Compound & Symmetry & Case & Theory & Theoretical band gap Eg [eV] & observed \\
\hline
MoVS4 & Pm & - & optB88-vdW & 0.00 & - \\
beta-BeO & - & (110) plane strained biaxially by -2% & HSE06 & 9.28 & unstrained BeO (wurtzite, P63mc): band gap = 10.6 eV \\